We ran PET-OMat-S (machine-learned potential) on Mg2ZnC3N6 in C2/m and found that its isotropic shear modulus μ (Hill approximation) is 29.24 GPa, its Hill-averaged Young's modulus is 79.42 GPa, its max. Γ phonon freq. (computed cell) is 2098 cm⁻¹, its ΔH$_{mix}$ relative to MgCN$_2$ (R$\bar{3}$m) and ZnCN$_2$ (R$\bar{3}$m) is -0.124 meV atom⁻¹, its ν$_{VRH}$ is 0.358 and its polycrystalline longitudinal sound velocity is 6.743 km s⁻¹.
When RuLaBa$_2$O$_6$ in P$\bar{1}$, triclinic (at 8 GPa) is calculated with B3PW91 (remark: not the ground state), the largest single-site spin moment (m$_{max}$) is 2.125 μ_B. In experiments on RuLaBa2O6 (P-1) at ambient pressure, the ordered moment is 1.96 μB (powder, for Ru, neutron diffraction).
When Zr3IrCuNiAl3 in P-6 is calculated with PET-OMat-S (machine-learned potential), the volume is 16.8 Å3/atom.
We ran LAK on HgLaTlBr$_6$ in P312, trigonal (at 1 GPa) and found that its volume is 37.0 Å3/atom.
When zinc-blende magnesium selenide in F$\bar{4}$3m, cubic is calculated with PET-OMAD-S (machine-learned potential), the isotropic shear modulus μ (Hill approximation) is 11.17 GPa, the Hill-averaged Young's modulus is 30.91 GPa, the elastic stiffness coefficient c$_{11}$ is 52.23 GPa, the elastic stiffness coefficient c$_{12}$ is 40.13 GPa, the elastic stiffness coefficient c$_{44}$ is 16.82 GPa and the ν$_{VRH}$ is 0.383.
We ran MACE-MPA-0 (machine-learned potential) on Sc3CoAl3SiGe in P-6 and found that its ΔH$_f$ is -0.74 eV/atom.
We ran GGA-PBEsol on Mg4SeTe3 in Pm (remark: without LO-TO splitting) and found that its ω$_{max}$(Γ) is 282 cm⁻¹.
When delta-Al$_3$Pd$_2$ in P$\bar{3}$m1, trigonal (at 3 GPa) is calculated with optB88-vdW, the DOS within ~0.2 eV of E$_F$ is 0.235 states/eV per atom.
When Pt$_2$Na$_2$P$_2$S$_7$O in Cm, monoclinic is calculated with WC, the ΔH$_f$ is -0.76 eV/atom.
We ran GGA-PBEsol on In$_2$YNaCl$_6$ in R3, rhombohedral and found that its static dielectric constant κ is 14.9.
When HgCd$_3$S$_2$Se$_2$ in R3m, rhombohedral (biaxially strained by +3% in the (10$\bar{1}$0) plane) is calculated with PET-MAD-S 1.6 (machine-learned potential), the strain energy per atom is 10.72 meV atom⁻¹ and the mean biaxial stress (tension positive) is 2.063 GPa.
We ran PET-OMat-S (machine-learned potential) on Ni$_2$PtFe$_3$ in P3m1, trigonal and found that its lowest zone-center optical phonon frequency (negative if imaginary) is -35.43 cm⁻¹.
We ran vdW-DF-cx on ZnLaMg in P$\bar{6}$2m, hexagonal and found that its volume is 24.1 Å3/atom.
We ran GW (G0W0@PBEsol) on Nb$_2$Ba$_2$O$_7$ in C2/m, monoclinic (uniaxially strained by +1.5% along [010]) and found that its theoretical minimum direct band gap is 5.767 eV.
We ran PET-OMat-S (machine-learned potential) on BiCdSrF in P4/nmm, tetragonal (uniaxially strained by +2% along [110]) (remark: without LO-TO splitting) and found that its ω$_{max}$(Γ) is 214 cm⁻¹.
We ran HSE06 hybrid DFT on BiHgLiF$_6$ in P3, trigonal (uniaxially strained by +1% along [0001], zero transverse strain) and found that its theoretical VBM–CBM gap is 4.71 eV.
We ran GGA-PBEsol on SnZnGa$_2$N$_4$ in Pm, monoclinic (remark: doubtful: the gap is so narrow that the bands may be inverted) and found that its harmonic average of the effective mass of holes over crystal directions is 0.178 m_e.
When Pd$_2$RbCs$_3$Te$_4$ in C2, monoclinic is calculated with GGA-PBEsol (remark: without LO-TO splitting), the ω$_{max}$(Γ) is 201 cm⁻¹.
We ran HSEsol+SOC on Ag$_2$Au$_2$Ca in I4/mmm, tetragonal and found that its DOS within ~0.2 eV of E$_F$ is 0.306 states/eV per atom.
We ran vdW-DF3-opt1 on AlGa$_5$Sb$_6$ in C222, orthorhombic (remark: doubtful: it includes the strain energy of another functional's geometry) and found that its ΔH$_f$ is -0.13 eV/atom.
We ran PET-MAD-S 1.6 (machine-learned potential) on K$_4$H$_3$F in I4/mmm, tetragonal and found that its lowest zone-center optical phonon frequency (negative if imaginary) is 90.46 cm⁻¹.
When zinc-blende gallium mononitride is calculated with vdW-DF3-opt2, the E − E$_{WZ}$ is 3.19 meV atom⁻¹.
We ran SOGGA11 on Mg$_3$SSe$_2$ in Immm, orthorhombic (biaxially strained by +1% in the (001) plane) and found that its volume is 19.7 Å3/atom.
When sodium ozonide in Imm2, orthorhombic is calculated with revTPSS, the DOS within ~0.2 eV of E$_F$ is 0.343 states/eV per atom and the average band velocity magnitude at E$_F$ is 2.193 10⁵ m/s.